Formula & Symmetry & Case & Theory & Remark & Result & expt. \\
\hline
ordered Sn$_{0.5}$Ge$_{1.5}$SiN$_{4}$ & R3m & neutral Vac$_\text{N}$ (next to 2 Ge and 2 Si), periodic cell with 28 atoms & PBEsol & - & mean outward shift of the defect site's first shell of neighbours 0.031 Å; largest shift of a host atom 0.172 Å & - \\
α-germanium monoselenide & - & sheet, N = 4 layers & LDA & - & electron affinity 3.94 eV & GeSe (Pnma): electron affinity = 4.27 eV (ionisation energy less the band gap) \\
MgPt$_{2}$Al & P2$_{1}$ & - & PET-OMat-S (machine-learned potential) & - & volume 15.5 Å³/atom & - \\
(11-20) InGa$_{2}$P$_{3}$ surface & P3m1 & slab thickness = 5.9 Å & PBEsol+D3 & - & calculated band gap 0.44 eV & - \\
ScTaGe$_{4}$ & F222 & - & r2SCAN & doubtful: it includes the strain energy of another functional's geometry & formation energy -0.31 eV/atom & - \\
Sc$_{2}$GaN$_{3}$ & - & (10-10) film, slab thickness ca. 8 Å, Miller indices {211} in the underlying cubic lattice, Bi substitution at the outermost Sc positions & PBEsol & - & work function 4.17 eV & - \\
BiSbSe2Te & - & sheet & PBE+D3 & - & electron affinity 4.81 eV & - \\
(010) ordered Zr$_{0.5}$Ti$_{0.5}$N surface & Pmmn & slab thickness = 8.8 Å & PBEsol & - & mean distance to the nearest neighbour 2.108 Å; distance between the film's outermost nuclei 6.728 Å; shortest distance between two atoms 2.019 Å & - \\
monoclinic ZrO2 & P21/c & (001) surface, 5.2 Å film & PBEsol & - & ionization potential 7.13 eV & - \\
Mo2S3Te & Cm & - & rev-vdW-DF2 & - & hole mass (harmonic mean over directions) 0.958 m_e & - \\
LiGaVS$_{4}$ & Imma & - & PBEsol & - & magnetic moment 0.14 μB/atom & - \\
SnGeSi6 & P-42m & Bi substituting for Sn, 1 in 4 & PBEsol & - & substitution energy 0.98 eV & - \\
In3GaTeSe3 & P3m1 & Br substituting for Se (site 3 of 3), 1 in 12 & LDA & doubtful: it includes the strain energy of another functional's geometry & substitution energy 0.28 eV & - \\
Pb4SnSe5 & R-3m & (11-20) surface, 4.3 Å film & PBEsol & - & surface energy 0.27 J/m2 & - \\
ordered W$_{0.5}$Mo$_{0.5}$C & P-6m2 & - & r2SCAN & - & volume 10.4 Å³/atom & - \\
NbWMoSi$_{6}$ & Fmm2 & neutral O$_\text{i}$, 27-atom supercell, referenced to the pure elements & PBE & doubtful: it includes the strain energy of another functional's geometry & formation energy 0.82 eV & - \\
(110) Mo$_{2}$CoNi surface & Pmmm & slab thickness = 6.5 Å & PBE & - & work function 4.93 eV & - \\
SnCSi$_{6}$ & R3m & - & PBE & - & lattice constant a 7.529 Å; lattice constant c 9.346 Å & - \\
AlVRe$_{2}$ & F-43m & - & PBEsol & - & calculated band gap 0.00 eV & - \\
GeSb$_{2}$Te$_{4}$ (GST-124) & - & neutral Vac$_\text{Te}$ (next to 6 Sb) in a sheet, periodic cell with 28 atoms & PBEsol & - & height between the outermost atoms 10.88 Å; mean outward shift of the defect site's first shell of neighbours -0.163 Å; largest shift of a host atom 0.383 Å & - \\
CSi$_{2}$ & Imma & - & PBE & - & volume 12.5 Å³/atom & - \\
(001) orthorhombic barium diiodide surface & - & slab thickness = 21.7 Å & HSE06@PBE & - & calculated smallest direct gap 4.481 eV & - \\
Sr$_{3}$ZrSn$_{2}$O$_{9}$ & Cmmm & - & MACE-MPA-0 (machine-learned potential) & - & formation energy -2.68 eV/atom & - \\
LaB6 & Pm-3m & (111) surface, 11.9 Å film & r2SCAN+rVV10 & - & work function 3.96 eV & work function = 2.9 eV (single crystal, (111) face, thermionic and retarding methods) \\